Computed values

As1 Cr1 Se1 (Pca21, no. 29), moments alternating up-down-up-down
functional: HLE17
highest spin magnetic moment among all atomic sites: 3.459 μB

Fe1 I1 K1 O6 (P312, no. 149), at 5 GPa
functional: HSE06
highest spin magnetic moment among all atomic sites: 1.937 μB

Co1 Ga2 O6 Sr2 (C2/m, no. 12)
functional: OFR2
highest spin magnetic moment among all atomic sites: 2.600 μB

Mg3 Mn1 O4 (Pmmm, no. 47), (010) in-plane biaxial strain of +1.6%, no out-of-plane cell relaxation
functional: PBEsol
highest spin magnetic moment among all atomic sites: 4.336 μB
E_MCA (positive: easy axis, negative: easy plane): 0.003 meV/atom
magnetocrystalline anisotropy energy per unit volume (positive values favor an easy axis): 0.051 MJ/m³
M_orb for the most magnetic atomic species: -0.001 μB
strain energy per atom: 5.060 meV/atom
average in-plane normal stress (+ tensile, − compressive): 5.423 GPa

H4CuO2F2 (C2/m)
functional: LAK
highest spin magnetic moment among all atomic sites: 0.786 μB
median ħω of optical transitions: 13.84 eV
expt.: ordered moment = 0.8 μB (for Cu, neutron diffraction)

VNbO4 (P-4m2)
functional: MGGAC
highest spin magnetic moment among all atomic sites: 1.871 μB

Mo2 Se4 Te2 V1 (P3m1, no. 156), at the lattice parameters of NbMo2Se4Te2
functional: HSE06
highest spin magnetic moment among all atomic sites: 1.375 μB

fluorite-type AmO2, biaxially strained by +2.25% in the (001) plane
functional: HSE06
highest spin magnetic moment among all atomic sites: 4.769 μB
strain energy per atom: -71.08 meV/atom
average in-plane normal stress (+ tensile, − compressive): 8.594 GPa

MnGeO3 ilmenite, (0001) in-plane biaxial strain of -1.5%, no out-of-plane cell relaxation
functional: PBEsol
highest spin magnetic moment among all atomic sites: 4.255 μB
strain energy per atom: 7.095 meV/atom
average in-plane normal stress (+ tensile, − compressive): -7.302 GPa
expt.: MnGeO3 (R-3): ordered moment = 4.6 μB (for Mn, at 4.2 K, by neutron diffraction, on a powder)

Ba2 Mn1 O3 (P-3m1, no. 164), at 8 GPa
functional: HSE03
highest spin magnetic moment among all atomic sites: 4.568 μB

Ba2 Cr1 Nb1 O6 (Fm-3m, no. 225)
functional: PBEsol+SOC
remark: not the ground state
highest spin magnetic moment among all atomic sites: 2.625 μB
maximum magnitude of the site-projected orbital moment: 0.037 μB

Cr1 Cu1 S3 Sr1 (Cmcm, no. 63), ↑↑ spin arrangement
functional: r2SCAN
highest spin magnetic moment among all atomic sites: 2.832 μB

Co1 Ir1 Ti4 (P4/mmm, no. 123), shear strain of +1.2% between the [100] and [001] directions
functional: vdW-DF
remark: doubtful
highest spin magnetic moment among all atomic sites: 0.309 μB

H2Mn2O3 (P-3m1)
functional: HSE06
remark: not the ground state
highest spin magnetic moment among all atomic sites: 4.594 μB

TiMnO3 (R3c), -0.8% biaxial strain in the (0001) plane
functional: LDA
highest spin magnetic moment among all atomic sites: 4.533 μB
expt.: unstrained TiMnO3 (R3c): ordered moment = 3.9 μB (for Mn, at 2 K, by neutron diffraction)

Cl4 Os1 (Cmmm, no. 65), biaxially strained by +2% in the (001) plane
functional: LDA
highest spin magnetic moment among all atomic sites: 1.131 μB

O8 Ti1 V2 W1 (Cm, no. 8)
functional: HSE06
highest spin magnetic moment among all atomic sites: 1.940 μB

MgVF6 (C2/m), -2% biaxial strain in the (100) plane
functional: HISS
highest spin magnetic moment among all atomic sites: 0.832 μB

Cr2 F7 K1 (Cmmm, no. 65)
functional: MGGAC
remark: not the ground state
highest spin magnetic moment among all atomic sites: 2.842 μB

Cr1 Mn2 O6 Zn1 (R3, no. 146)
functional: vdW-DF-cx
highest spin magnetic moment among all atomic sites: 3.096 μB

S4 Te2 Ti2 V1 (P3m1, no. 156)
functional: HSE06+D3(BJ)
highest spin magnetic moment among all atomic sites: 1.470 μB

SrAcFeO4 (I4mm), spins parallel
functional: HSE06
highest spin magnetic moment among all atomic sites: 4.205 μB

Mn1 O6 Pb1 W1 (P312, no. 149), collinear uudd ordering
functional: HSE06
highest spin magnetic moment among all atomic sites: 2.949 μB

Zr2TiVS8 (P-3m1)
functional: r2SCAN+D3(BJ)
highest spin magnetic moment among all atomic sites: 1.309 μB

Ba2 Co1 O6 U1 (Fm-3m, no. 225)
functional: r2SCAN
highest spin magnetic moment among all atomic sites: 2.644 μB

Cu1 O6 Ta2 (P-421m, no. 113)
functional: TPSSh
highest spin magnetic moment among all atomic sites: 0.739 μB

NiCo2HfO6 (R3), +2.4% biaxial strain in the (0001) plane, other dimensions held
functional: PBEsol+U
remark: doubtful: the cells may be in different spin or electronic states, so their differences needn't come from the stated change
highest spin magnetic moment among all atomic sites: 2.975 μB

Ba3 Ca1 Ir2 O8 (P-3m1, no. 164)
functional: HSE06
highest spin magnetic moment among all atomic sites: 0.548 μB

Cd1 Cl6 In1 Ti1 (P312, no. 149)
functional: WC
highest spin magnetic moment among all atomic sites: 0.792 μB

Ba6 Ni5 O15 (R32, no. 155), (10-10) in-plane biaxial strain of +2%, no out-of-plane cell relaxation
functional: HSE06
highest spin magnetic moment among all atomic sites: 1.706 μB

Mg1 O5 V2 (Cmcm, no. 63), -2.4% [001] uniaxial strain
functional: r2SCAN
highest spin magnetic moment among all atomic sites: 1.023 μB
strain energy per atom: 2.801 meV/atom
uniaxial stress (tension positive): -2.794 GPa

Mn3 S2 Te1 (P63mc, no. 186), at the lattice parameters of Mg3S2Te
functional: r2SCAN
highest spin magnetic moment among all atomic sites: 4.512 μB